Calculated properties

When Al2HgP4Sn (I-4) (temperature: 300, grain: 50) is calculated with HSE, the c-axis κl at T = 300 K obtained by solving the BTE at the HSE06 level is 8.82 W/m-K and the ratio of polycrystalline to single-crystal lattice thermal conductivity for 50 nm grains at 300 K in HSE06 is 28 %.
We ran HSE on Au2CdS4Sn (P-1) (temperature: 300) and found that its c-axis κl at T = 300 K obtained by solving the BTE at the HSE06 level is 2.59 W/m-K.
We ran HSE on Cs2SrGeO4 (P21/c) (temperature: 300) and found that its c-axis κl at T = 300 K obtained by solving the BTE at the HSE06 level is 0.68 W/m-K.
We ran HSE on Hf2N3O2Ta (Cmcm) (temperature: 300, grain: 20) and found that its c-axis κl at T = 300 K obtained by solving the BTE at the HSE06 level is 17.59 W/m-K.
We ran HSE on GaGePSi (R3m) (temperature: 300) and found that its c-axis κl at T = 300 K obtained by solving the BTE at the HSE06 level is 84.81 W/m-K.
We ran HSE06+D3 on P2S3 (P2/c) (temperature: 300) and found that its c-axis κl at T = 300 K obtained by solving the BTE at the HSE06 level is 0.84 W/m-K.
When CuTaO3 (R-3c) (temperature: 300) is calculated with HSE, the c-axis κl at T = 300 K obtained by solving the BTE at the HSE06 level is 6.25 W/m-K.
In experiments on Al2O5Si (sillimanite, Pnma), the thermal conductivity is 9.11 W/(m K) (298 K). We ran HSE on Al2O5Si (Imm2) (temperature: 300) and found that its c-axis κl at T = 300 K obtained by solving the BTE at the HSE06 level is 26.56 W/m-K.
We ran HSE on Be2GeSiN4 (I-4) (temperature: 300, grain: 1000) and found that its c-axis κl at T = 300 K obtained by solving the BTE at the HSE06 level is 113.29 W/m-K.
When Be2H2Se (I-42d) (temperature: 300, grain: 20) is calculated with HSE, the c-axis κl at T = 300 K obtained by solving the BTE at the HSE06 level is 29.86 W/m-K.
Experiment gives BO3Sc (R-3c) a thermal conductivity of 23 W/(m K) (along c, 300 K, absolute steady-state longitudinal heat flow). We ran HSE on calcite-type BO3Sc (R-3c) (temperature: 300, grain: 20) and found that its c-axis κl at T = 300 K obtained by solving the BTE at the HSE06 level is 17.70 W/m-K.
When Be2O4Si (I-42d) (temperature: 300) is calculated with HSE, the c-axis κl at T = 300 K obtained by solving the BTE at the HSE06 level is 83.60 W/m-K.